SCAN run on yttrium niobium oxide YNbO4 (P2/c) finished: directionally averaged hole effective mass (harmonic mean) = 1.721 mₑ
LDA run on CGe, 2D sheet finished: formation enthalpy = 1.0 eV/atom
PBE run on SeTeV, 2D sheet, 2L, parallel, top-layer Se over bottom-layer Te (remark: doubtful) finished: density of electronic states g(E) within roughly 0.2 eV on either side of the Fermi level = 0.347 states/eV per atom, spin polarization around the Fermi energy = -18.92 %
r²SCAN run on Ce-Cu-Sn compound CeCuSn (P6_3/mmc) (remark: doubtful: it includes the strain energy of another functional's geometry) finished: formation enthalpy = -0.5 eV/atom
PET-OMAD-S (machine-learned potential) run on ZrNbN2 (C2/m) finished: compression modulus = 262 GPa
rVV10 run on BiSbSnTe4, 2D sheet (remark: doubtful) finished: ionization energy = 5.2 eV
rev-vdW-DF2 run on orthorhombic Se2Si (Ibam) finished: V/N = 28 Å³ per atom [expt.: volume 28.28 Å³/atom (diffraction)]
PET-OMat-S (machine-learned potential) run on Al2As2GaSb2Ti (P-4m2), 2/2 superlattice finished: V/N = 27 Å³ per atom
LDA run on hafnium zirconium titanium nitride HfZrTi2N4 (P2/m), 2/2 superlattice finished: V/N = 10 Å³ per atom
r²SCAN run on strontium scandium rhenium oxide Sr2ScReO6 (Fm-3m) finished: density of electronic states g(E) within roughly 0.4 eV on either side of the Fermi level = 0.252 states/eV per atom
LDA run on NbMoSe2S2 (P-6m2), 2 + 2 superlattice finished: V/N = 19 Å³ per atom
GFN1-xTB (tight binding) run on C6GeSi (P-4m2), 2/2 superlattice finished: V/N = 8 Å³ per atom